hexagonal epsilon-niobium mononitride, at 6 GPa by DFT (PBEsol) => atomic volume 10.4 Å3/atom [experimental value: NbN (Fm-3m) at ambient pressure: volume 10.47 Å³/atom (diffraction)]
hexagonal Ba6AlPbSb (space group No. 174) by PET-OMat-S (machine-learned potential) => atomic volume 44.9 Å3/atom
cubic Ti (titanium) (space group No. 223) by DFT (PBEsol) => magnetic moment per atom 0.36 μB/atom
87R-silicon carbide, +1.6% biaxial strain in the (0001) plane by HSE06 hybrid DFT => cell parameter a 3.123 Å, lattice parameter c 218.0 Å, crystallographic density Dx 3.147 g/cc, mean nearest-neighbour (NN) spacing 1.890 Å, shortest Si–X distance (X in the first shell) 1.887 Å, first-shell Si bond distance (max.) 1.907 Å [experimental value: unstrained SiC (4H, P63mc): density 3.2 g/cm³; unstrained SiC (87R, R3m): a = 3.073, c = 218.657 Å]
monoclinic CoAuInSb (space group No. 10) by SevenNet-0 (machine-learned potential) => bulk modulus K 83 GPa
hexagonal NiS2 (nickel disulfide) (space group No. 186), -3.6% uniaxial strain along [11-20], other dimensions held by DFT-LDA => average DOS within approximately ±0.2 eV of the Fermi level 0.404 states/eV per atom
tetragonal CeRuAsO (space group No. 129) by DFT (PBEsol) => cell parameter a 4.056 Å, lattice parameter c 7.912 Å, crystallographic density Dx 8.472 g/cc, mean nearest-neighbour (NN) spacing 2.371 Å [experimental value: a = 4.096 Å]
orthorhombic ScZr2In3 (space group No. 65), -2.4% biaxial strain in the (010) plane by r2SCAN meta-GGA => cell parameter a 4.356 Å, b 13.72 Å, lattice parameter c 4.304 Å, crystallographic density Dx 7.382 g/cc, mean nearest-neighbour (NN) spacing 3.062 Å, shortest Sc–X distance (X in the first shell) 3.062 Å
triclinic C17H22B10 (space group No. 2), at 1.5 GPa by AK13 (remark: doubtful) => hole eff. mass (directional harmonic avg.) 5.447 m_0
Li2SrNb2O7 (space group I4/mmm) by SCAN => hole eff. mass (directional harmonic avg.) 1.669 m_0
trigonal SrCuO6I (space group No. 163), -3% biaxial strain in the (0001) plane, other dimensions held by DFT (PBEsol) => calculated bandgap energy 0.00 eV
monoclinic HfSe3 (hafnium triselenide) (space group No. 11), -2% biaxial strain in the (001) plane by rev-vdW-DF2 => atomic volume 22.6 Å3/atom
orthorhombic Co2Pd3Pt3 (space group No. 69) by MACE-MPA-0 (machine-learned potential) (remark: not the ground state) => Hill-averaged shear modulus GH 83.44 GPa, E_VRH 219.9 GPa, frequency of the highest optical mode at Γ in the computed cell 235.0 1/cm, Poisson's ratio (Voigt–Reuss–Hill average) 0.318, longitudinal wave velocity of the polycrystalline aggregate 4.633 km s⁻¹, isotropic aggregate VS 2.396 km s⁻¹
TaSi3C4 (space group R3m) by SevenNet-l3i5 (machine-learned potential) => bulk modulus K 189 GPa
cubic NiTe2 (nickel ditelluride) (space group No. 205) by DFT (PBEsol) => longitudinal wave velocity of the polycrystalline aggregate 4.226 km s⁻¹, isotropic aggregate VS 2.219 km s⁻¹, Debye temperature from elastic constants 268.0 K
trigonal ZrMo3Se2Te6 (space group No. 156) by rev-vdW-DF2 => atomic volume 25.1 Å3/atom
monoclinic HgGeS (space group No. 12), on the lattice of HgGeSe by DFT (PBEsol) => mean nearest-neighbour (NN) spacing 2.630 Å, average distance from the S site to its 5 nearest neighbors 2.723 Å
trigonal HfSnSe4 (space group No. 164) by rev-vdW-DF2 => minimum optical phonon frequency ω_min at the Γ point (imaginary modes negative) 23.26 1/cm
tetragonal Ta3Mo4 (space group No. 107) by r²SCAN-L (remark: doubtful: it includes the strain energy of another functional's geometry) => structural energy difference relative to the I4/mmm form 47.59 meV atom⁻¹
orthorhombic SnBr2 (stannous bromide) (space group No. 62), +3% uniaxial strain along [001] by rev-vdW-DF2 => energy difference ΔE with respect to the unstrained lattice 0.646 meV atom⁻¹, stress along the uniaxial loading direction (positive for tension) 0.213 GPa
tetragonal Ba4Mg3Al (space group No. 123) by r²SCAN+SOC => average DOS within approximately ±0.2 eV of the Fermi level 0.809 states/eV per atom
trigonal SiSe2 (silicon diselenide) (space group No. 164), +2.25% biaxial strain in the (0001) plane, other dimensions held by TASK => electron band mass 0.36 m_0
hexagonal K4Na2SbBi (space group No. 187) by r2SCAN meta-GGA => atomic volume 38.5 Å3/atom
orthorhombic MgAl2Te4 (space group No. 40) by HSE06 hybrid DFT => calculated minimum direct energy gap 1.734 eV
trigonal NaLiAuF6 (space group No. 163) by r2SCAN meta-GGA => crystallographic density Dx 4.929 g/cc, mean nearest-neighbour (NN) spacing 2.040 Å, cell parameter a 5.232 Å, average distance from the Au site to its 6 nearest neighbors 2.015 Å
tetragonal Hf3FeIr2 (space group No. 123), +2.4% biaxial strain in the (001) plane by SOGGA => atomic volume 16.7 Å3/atom
monoclinic C5H10N2O6 (space group No. 4), at 8 GPa by r²SCAN+D3(BJ) => cell parameter a 5.654 Å, b 6.322 Å, lattice parameter c 8.937 Å, crystallographic density Dx 2.024 g/cc, mean nearest-neighbour (NN) spacing 1.088 Å, shortest O–X distance (X in the first shell) 1.001 Å [experimental value: C5H10N2O6 (P21): a = 6.641, b = 6.916, c = 9.05 Å (80 K, X-ray diffraction, on the paper's own axes)]
cubic TaZn7 (space group No. 225) by PET-OMAD-S (machine-learned potential) => minimum optical phonon frequency ω_min at the Γ point (imaginary modes negative) 24.20 1/cm
rhombohedral Pb5Hf3Ti2O15 (space group No. 160), at 15 GPa by r2SCAN meta-GGA => atomic volume 12.4 Å3/atom
orthorhombic Hf3Ru4Ge4 (space group No. 71) by vdW-DF3-opt1 => atomic volume 16.1 Å3/atom
tetragonal Sc4AsSe3 (space group No. 139) by BEEF-vdW => heat of formation -1.53 eV/atom
LuAuO2 (space group R-3m) by r2SCAN meta-GGA => electron band mass 0.61 m_0